First-principles data

In experiments on SrO2 (I4/mmm), the volume is 13.76 Å³/atom (diffraction).
Q: What does BEEF-vdW give for strontium dioxide (SrO₂) in Cmcm?
A: The cell volume per atom is 18.0 Å^3/atom.

Task: estimate the r2SCAN+D3(BJ)-ATM result for YAgSSe in Cmm2 (under uniaxial strain of +1.5% in the [010] direction).
Answer: cell volume per atom 23.0 Å^3/atom

Q: What does HSE give for PbRuTeO₆ in P312 (under biaxial strain of -1% in the (0001) plane)?
A: The cell volume per atom is 14.1 Å^3/atom.

Task: estimate the HISS+SOC result for BaMgOPo in P63mc (+3% biaxial strain in the (0001) plane).
Answer: cell volume per atom 29.4 Å^3/atom

Task: estimate the GGA-PBEsol result for Ir₄Cu₃ in R3 (external pressure of 10 GPa).
Answer: cell volume per atom 12.6 Å^3/atom

Q: What does HSE give for Ga2NP in R3m (+1.5% biaxial strain in the (0001) plane)?
A: The cell volume per atom is 16.0 Å^3/atom.

Task: estimate the SCAN+rVV10 result for InGaN2 in P-4m2.
Answer: cell volume per atom 13.3 Å^3/atom

Task: estimate the HISS result for Au₃Sn₂In in P6̄m2.
Answer: cell volume per atom 22.5 Å^3/atom

Q: What does HSE give for Ag₂ZnSiS₂Te₂ in C2?
A: The cell volume per atom is 25.2 Å^3/atom.

Task: estimate the HSEsol result for In4NAs3 in Pmm2.
Answer: cell volume per atom 23.9 Å^3/atom

Q: What does GGA-PBEsol give for zinc monoxide (ZnO) in P6₃mc (under biaxial strain of +1% in the (112̄0) plane)?
A: The cell volume per atom is 11.9 Å^3/atom.

Task: estimate the r²SCAN result for ScFeGa₅ in P4/mmm.
Answer: cell volume per atom 15.9 Å^3/atom

Q: What does GGA-PBEsol give for Mo₃C in Immm?
A: The cell volume per atom is 13.1 Å^3/atom.

Task: estimate the MS2 result for MgCdC₂N₄ in R3̄m (superlattice, 1/1 stacking).
Answer: cell volume per atom 12.1 Å^3/atom

Q: What does GGA-PBEsol give for BaMg in Imma?
A: The cell volume per atom is 38.6 Å^3/atom.

Task: estimate the r²SCAN result for GaAlAsSb in Pmm2.
Answer: cell volume per atom 26.0 Å^3/atom

Task: estimate the SevenNet-0 (machine-learned potential) result for InGa₄P₃As₂ in R3m (external pressure of 1.5 GPa).
Answer: cell volume per atom 22.4 Å^3/atom

Task: estimate the PET-OMAD-S (machine-learned potential) result for V₂TiSiC₄ in P3m1.
Answer: cell volume per atom 11.4 Å^3/atom

Task: estimate the r²SCAN result for strontium disulfide (SrS₂) in I4/mcm (external pressure of 3 GPa).
Answer: cell volume per atom 22.9 Å^3/atom

Experimentally, unstrained P (Cmce) has a volume of 19.03 Å³/atom (293 K, diffraction).
Task: estimate the rVV10 result for P in P2/m (-0.5% uniaxial strain along [010]).
Answer: cell volume per atom 20.8 Å^3/atom

Q: What does HSE give for Sn₃PbSi in R3m?
A: The cell volume per atom is 32.9 Å^3/atom.

Q: What does WC give for HfNiP in P6̄m2?
A: The cell volume per atom is 14.2 Å^3/atom.

Task: estimate the LDA result for RbAuSeS₂ in C2/c.
Answer: cell volume per atom 24.9 Å^3/atom

Task: estimate the r²SCAN result for TiZr₂N in Immm.
Answer: cell volume per atom 16.9 Å^3/atom